First-principles data

Compound & Symmetry & Theory & Remark & Result & experiment \\
\hline
Mg1 Ni1 O10 Sn1 Ti3 & P$\bar{1}$, no. 2 & HSE & the magnetic order is undecided & largest atomic moment 1.70 μB; magnetisation 0.12 T & - \\
Ni3 S4 & Fd$\bar{3}$m, no. 227 & r²SCAN & - & largest atomic moment 0.47 μB; magnetisation 0.03 T; size of the spin polarisation at Fermi level 60 % & - \\
Ni23 O24 Ru1 & P$\bar{3}$m1, no. 164 & r2SCAN+U & - & largest atomic moment 1.68 μB; magnetisation 0.05 T; lead of parallel spins over the best other order -103 meV per magnetic atom & - \\
Fe3 Pd1 Zr2 & R$\bar{3}$m, no. 166 & r²SCAN & - & largest atomic moment 2.63 μB; magnetisation 0.00 T; size of the spin polarisation at Fermi level 0.00 %; lead of parallel spins over the best other order -54 meV per magnetic atom & - \\
Al3 Fe1 Nb2 & R$\bar{3}$m, no. 166 & r²SCAN & - & largest atomic moment 2.44 μB; magnetisation 0.34 T; size of the spin polarisation at Fermi level 16 %; lead of parallel spins over the best other order 44 meV per magnetic atom & - \\
double perovskite Ba$_{2}$MnMoO$_{6}$ & - & r2SCAN+U & - & largest atomic moment 4.22 μB; magnetisation 0.00 T; lead of parallel spins over the best other order -12 meV per magnetic atom & ordered moment 4.04 μB (cubic rock-salt-ordered double perovskite, powder, for Mn, neutron diffraction) \\
TcGa31Sn7Sb16AsTe8 & Cm & r2SCAN+rVV10 & - & largest atomic moment 2.87 μB; magnetisation 0.03 T & - \\
V3Mn2 & R-3m & r²SCAN & - & largest atomic moment 2.39 μB; magnetisation 0.00 T; size of the spin polarisation at Fermi level 0.00 % & - \\
O25 Sn1 V9 & P$\bar{1}$, no. 2 & r2SCAN+U & the magnetic order is undecided & largest atomic moment 0.82 μB; magnetisation 0.03 T; lead of parallel spins over the best other order 0.0 meV per magnetic atom & - \\
Al7 Cr7 Hg1 O48 Sb8 Ta1 & C2, no. 5 & r2SCAN+U & the magnetic order is undecided & largest atomic moment 1.80 μB; magnetisation 0.22 T; lead of parallel spins over the best other order 0.0 meV per magnetic atom & - \\
B1 Co5 Pd10 & I4, no. 79 & r²SCAN & - & largest atomic moment 2.26 μB; magnetisation 0.68 T; size of the spin polarisation at Fermi level 50 %; lead of parallel spins over the best other order 24 meV per magnetic atom & - \\
ilmenite-type MnSnO$_{3}$ & - & r2SCAN+U & - & largest atomic moment 4.21 μB; magnetisation 0.00 T; lead of parallel spins over the best other order -13 meV per magnetic atom & - \\